1. RuB2 (space group Pmmn), +1% biaxial strain in the (100) plane: HISS theoretical band gap 0.00 eV [measured: unstrained RuB2 (Pmmn): band gap = 0 eV (a metal, no gap)]
2. LiScAlBiO6 (space group R3), +3% uniaxial strain along [1-100]: HSE06 theoretical band gap 2.67 eV